Compound, Symmetry, Case, Method, Result, measured
hexagonal Sc2H2S, "P6_3/mmc, no. 194", -, r2SCAN, resistivity at 300 K of a square wire 8 nm wide in r2SCAN 49.5 μΩ cm, -
monoclinic Cu2HgSiTe2Se2, "C2, no. 5", -, r2SCAN+rVV10, computed Kane energy of the transition across the least direct gap 1.64 eV, -
rhombohedral Ag2Te5, "R-3m, no. 166", -, vdW-DF-cx, formation energy 0.01 eV per atom, -
tetragonal Ac8Sn4O3, "P4mm, no. 99", -, r2SCAN+rVV10, formation energy -1.74 eV per atom, -
tetragonal Cd2SnSiAs4, "I-4, no. 82", -, r2SCAN+rVV10, formation energy -0.18 eV per atom, -
tetragonal CdZn3(CN2)4, "I-42m, no. 121", -, r2SCAN+rVV10, change of the mean refractive index with pressure 5.20 10⁻³ per GPa; largest stress-optic coefficient 94.7 per TPa; largest acousto-optic figure of merit for longitudinal sound 3.23 10⁻¹⁵ s³/kg; largest Brillouin figure n⁷p²/ρv 210.4 10⁻⁹ m² s/kg, -
orthorhombic AcPb3, "Cmcm, no. 63", -, r2SCAN, magnetic moment 0.00 μB per atom, -
Ga2Se5, I4/m, "temperature: 900, bands: hse06, carriers: holes, doping: 19", "AMSET without the carriers' screening of phonons (r2SCAN's bands fitted to HSE06's, with spin-orbit coupling)", mobility of holes at 900 K by AMSET 3 cm²/(V s); mobility of holes at 900 K by AMSET along the second-best axis 4 cm²/(V s); share of polar phonons in the pure crystal's scattering of holes at 900 K 94 %; rate at which polar phonons scatter holes in the pure crystal at 900 K 476.1 per ps; mobility with 10¹⁹ holes per cm³ at 900 K by AMSET 3 cm²/(V s); conductivity with 10¹⁹ holes per cm³ at 900 K by AMSET 5 S/cm, -
GeTe, R-3m, -, r2SCAN+rVV10, formation energy -0.07 eV per atom, GeTe (R3m): formation enthalpy = -33.5 kJ/mol
tetragonal XeF2 (xenon difluoride), "I4/mmm, no. 139", -, r2SCAN+rVV10, volume 20.2 Å³ per atom, -
monoclinic LiBa2Mg2Ga5N8, "P2/m, no. 10", -, r2SCAN, shear modulus 77 GPa; Young's modulus 191 GPa, -
orthorhombic Zn2InNS2, "Imm2, no. 44", -, r2SCAN+rVV10, formation energy -0.66 eV per atom, -
monoclinic Ga4V2O11, "P2_1/c, no. 14", -, r2SCAN, volume 12.8 Å³ per atom, -
2H-molybdenum disulphide, "P6_3/mmc, no. 194", -, rev-vdW-DF2, volume 17.9 Å³ per atom, volume = 17.73 Å³/atom (diffraction)
rhombohedral BeAl10O16, "R3m, no. 160", -, r2SCAN, shear modulus 121 GPa; Young's modulus 306 GPa, -
monoclinic Rb2HgZn2GeTe6, "C2/c, no. 15", -, r2SCAN, computed band gap 0.83 eV, -